1. Cd$_{2}$HgZnS$_{4}$ (P$\bar{4}$m2, #115): AM05 mean electron mass 0.10 m_e
2. BeO$_{2}$ (Pa$\bar{3}$, #205): HSE06 calculated band gap 6.88 eV
3. NiP$_{2}$O$_{6}$ (C2/m, #12): PBEsol (remark: doubtful) density 3.259 g/cm³, lattice constant c 8.532 Å, β of the conventional cell 93.71 °
4. BaCu$_{2}$TiS$_{3}$Se (P1, #1): PBEsol energy of formation -1.11 eV/atom
5. TaIrGe (P$\bar{6}$2m, #189): HSE06 (remark: doubtful: it includes the strain energy of another functional's geometry) energy of formation -0.52 eV/atom
6. zinc-blende AlAs (F-43m), +1% biaxial strain in the (111) plane: DSH calculated band gap 2.26 eV; vs observed: unstrained AlAs (F-43m): band gap = 2.17 eV (298 K)
7. ZnScS2 (R-3m): HSE06 calculated band gap 0.00 eV
8. AgPt (P4/nmm, #129), on the lattice of RuPt: SCAN density of states within about 0.2 eV of the Fermi level 0.741 states/eV per atom, mean Fermi velocity 4.744 10⁵ m/s
9. BaAg$_{2}$TiF$_{8}$ (P2/m, #10), +1.5% biaxial strain in the (100) plane, other dimensions held: B3PW91 calculated band gap 4.09 eV
10. Sb$_{3}$AlAs$_{4}$ (P3m1, #156): AM05 (remark: without LO-TO splitting) top optical phonon 409 cm-1
11. zinc blende SiGe: PET-MAD-S 1.6 (machine-learned potential) (remark: without LO-TO splitting) top optical phonon 412 cm-1; vs observed: Si0.5Ge0.5 (diamond-type random alloy, Fd-3m): highest zone-centre phonon = 490 cm⁻¹ (film, 300 K, Raman scattering)
12. YWN$_{3}$ (Pm, #6): PBEsol (remark: doubtful) mean electronic relative permittivity 9.477, long-wavelength refractive index (mean over directions) 3.079
13. rhombohedral BaTiO3 (R3m), +0.75% uniaxial strain along [11-20]: HSE06 calculated band gap 3.84 eV; vs observed: unstrained BaTiO3 (P4mm): band gap = 3.25 eV
14. Zr$_{3}$NbPd$_{2}$ (P4/mmm, #123): PBEsol bulk modulus 143 GPa
15. RbKCd$_{2}$As$_{2}$ (P4mm, #99): PET-OMAD-S (machine-learned potential) volume 27.8 Å³/atom
16. monoclinic HfO2 (P21/c), +3% shear strain between [100] and [010]: PET-OMat-S (machine-learned potential) energy relative to the unstrained cell 4.239 meV/atom, shear stress 3.886 GPa
17. TiSe2 (P42/mnm): r2SCAN (remark: without LO-TO splitting) top optical phonon 313 cm-1
18. Ni$_{2}$In$_{3}$ (P$\bar{3}$m1, #164), -1.6% uniaxial strain along [11-20]: LDA density of states within about 0.2 eV of the Fermi level 0.323 states/eV per atom, energy relative to the unstrained cell 1.524 meV/atom, uniaxial stress, positive in tension -1.973 GPa
19. cubic Ba2CrTeO6 (Fm-3m): LDA net moment 0.35 μB/atom
20. B$_{3}$NP$_{2}$ (Imm2, #44), -3% uniaxial strain along [010]: PBEsol on HSE06 bands with spin–orbit coupling (remark: doubtful) hole mobility at 300 K (mean over directions) 720.4 cm²/(V s), hole mobility at 300 K (across the stress, on average) 1035 cm²/(V s)
21. Al$_{2}$Cu$_{3}$Ge (R$\bar{3}$m, #166): r2SCAN density of states within about 0.2 eV of the Fermi level 0.349 states/eV per atom, Drude plasma energy (mean over directions) 6.949 eV, Drude plasma energy (in the basal plane) 7.218 eV, Drude plasma energy (along c) 6.376 eV, resistivity times mean free path, ρλ (mean over directions) 9.005 10⁻¹⁶ Ω m², resistivity times mean free path, ρλ (in the basal plane) 8.607 10⁻¹⁶ Ω m²
22. Sc$_{2}$SiSe (P4/mmm, #123): r2SCAN volume 20.4 Å³/atom
23. AlB$_{2}$N$_{2}$P (I$\bar{4}$m2, #119), at 20 GPa: PET-OMat-S (machine-learned potential) volume 8.7 Å³/atom
24. Mg$_{2}$LaHgP$_{3}$ (P6$_{3}$/mmc, #194), +1.2% uniaxial strain along [11-20]: PBEsol volume 23.6 Å³/atom